Calculated properties

TaCo3 (space group P63/mmc)
functional: SevenNet-0 (machine-learned potential)
volume: 12.0 Å³ per atom
experiment: TaCo3 (Pm-3m): volume 12.36 Å³/atom (diffraction)

rutile-type ZrO2
functional: DFT (PBEsol)
remark: without LO-TO splitting
top optical phonon: 769 cm⁻¹
experiment: ZrO2 (monoclinic, P21/c): highest zone-centre phonon 757 cm⁻¹ (highest Raman-active mode, Raman spectroscopy)

NiCu5 (space group R32)
functional: optB88-vdW
remark: doubtful: it includes the strain energy of another functional's geometry
energy of formation: 0.02 eV per atom

ordered Zr0.5Ti0.5MoS4 (space group P-6m2)
functional: r2SCAN+D3(BJ)
energy of formation: -1.23 eV per atom

Ag2ZnSiTe4 (space group I-4)
functional: optB88-vdW+U
volume: 30.4 Å³ per atom

MgHgPbSnTe4 (space group P2/m)
functional: MACE-MPA-0 (machine-learned potential)
remark: without LO-TO splitting
top optical phonon: 162 cm⁻¹

TiFePt2 (space group I4/mmm)
functional: PBEsol+SOC
net moment: 0.61 μB per atom

Rh5Ge (space group C2/m), (001)-plane biaxial strain: -1.5%
functional: DFT (r2SCAN)
volume: 13.6 Å³ per atom

Zn3N2 (space group Fmmm), uniaxially strained by -3.6% along [001], zero transverse strain
functional: DFT (PBEsol)
remark: doubtful: it relaxed to a cell whose proportions differ from the given one's by over 8%
density of states within about 0.2 eV of the Fermi level: 0.079 states/eV per atom
energy relative to the unstrained cell: 16.38 meV/atom
uniaxial stress, positive in tension: -13.01 GPa

VNbO5 (space group P4/nmm)
functional: HSE06+D3
computed smallest direct gap: 2.990 eV
median energy of the optical transitions: 8.212 eV

TiAuAl (space group P63/mmc), -1.5% biaxial strain in the (10-10) plane
functional: DFT (r2SCAN)
density of states within about 0.2 eV of the Fermi level: 0.837 states/eV per atom
energy relative to the unstrained cell: 5.473 meV/atom
mean in-plane stress, positive in tension: -3.785 GPa

Ag2CuSn2 (space group I4mm)
functional: DFT (PBEsol)
lowest optical phonon at the zone centre (negative if imaginary): 31.98 cm⁻¹

La4Ag2PbGa (space group R-3m)
functional: hybrid DFT (HSE06)
density of states within about 0.2 eV of the Fermi level: 0.752 states/eV per atom

Mg2CuHg3O6 (space group C2/m)
functional: hybrid DFT (HSE06)
largest spin moment on one atom: 0.799 μB

LaMnTiPb2 (space group I-4m2)
functional: MS-PBEl
remark: not the ground state; doubtful
net moment: 0.40 μB per atom

V5Ga4 (space group I4/mmm), +0.75% biaxial strain in the (001) plane
functional: MACE-MPA-0 (machine-learned potential)
volume: 14.3 Å³ per atom

Pt4NiGa (space group Cmmm), NSP calculation
functional: DFT (PBEsol)
density of states within about 0.4 eV of the Fermi level: 0.897 states/eV per atom
energy relative to the ferromagnetic start: 6.71 meV per Ni atom

Zr2Ti3Ge4 (space group P2_1/c), (001)-plane biaxial strain: +0.8%
functional: DFT (PBEsol)
density of states within about 0.4 eV of the Fermi level: 0.616 states/eV per atom
energy relative to the unstrained cell: 1.678 meV/atom
mean in-plane stress, positive in tension: 2.464 GPa

C3HBrTe3 (space group P2_1/c), under an applied pressure of 4 GPa
functional: HSE06+D3
lattice constant a: 3.971 Å
lattice constant b: 11.07 Å
lattice constant c: 14.43 Å
density: 5.244 g/cm³
mean distance to the nearest neighbour: 1.689 Å

CuSi (space group F-43m)
functional: DFT (PBEsol)
density of states within about 0.2 eV of the Fermi level: 0.603 states/eV per atom
mean Fermi velocity: 8.999 10⁵ m/s
energy relative to the Immm structure: 650.5 meV/atom

Bi2O2Se (space group I4/mmm), +1.5% uniaxial strain along [100], other dimensions held
functional: DFT (PBEsol)
remark: doubtful: the gap is so narrow that the bands may be inverted
hole mass (harmonic mean over directions): 0.467 m_e
experiment: unstrained Bi2O2Se (I4/mmm): hole mass 2.41 m_e (single crystal, longitudinal, ARPES)

NiFe3 (space group R-3m)
functional: DFT (PBEsol)
density of states within about 0.2 eV of the Fermi level: 1.001 states/eV per atom
mean Fermi velocity: 2.977 10⁵ m/s
spin polarisation near the Fermi level: -42.37 %
largest spin moment on one atom: 2.458 μB

Ca3SbBrCl2 (space group P4/mmm)
functional: r2SCANh
computed smallest direct gap: 2.601 eV

Ni2Pd5 (space group C2/m)
functional: optPBE-vdW
net moment: 0.47 μB per atom